When a Si_Ga center in In3GaSe3S (P3m1) (substituted fraction x = 1/4) is calculated with r2SCAN+D3(BJ) (remark: doubtful: the moment doesn't fit the electron count, so bands are partly filled on this k-mesh), the net spin moment of the cell is 0.556 μB and the largest spin moment on one atom is 0.062 μB.
When the (110) facet of anatase-type zirconium dioxide (I41/amd) (slab thickness = 8.5 Å) is calculated with DFT-PBEsol, the calculated smallest direct gap is 3.616 eV. In experiments on bulk ZrO2 (monoclinic, P21/c), the smallest direct gap is 5.3 eV (electron energy loss spectroscopy).